Simulation summary

YMn2Si2 (#139) was studied in WC, where its magnetic moment equals 0.67 μB per atom.
Within HSEsol, CrNiP (P$\bar{6}$2m) is found to have a magnetic moment of 1.02 μB per atom. Measurements on CrNiP (Pnma) find a net moment of 0.272 μB/atom (with 9.7% by weight of a second CrNiP phase, at 4.2 K, from an Arrott plot of magnetisation, on a polycrystal).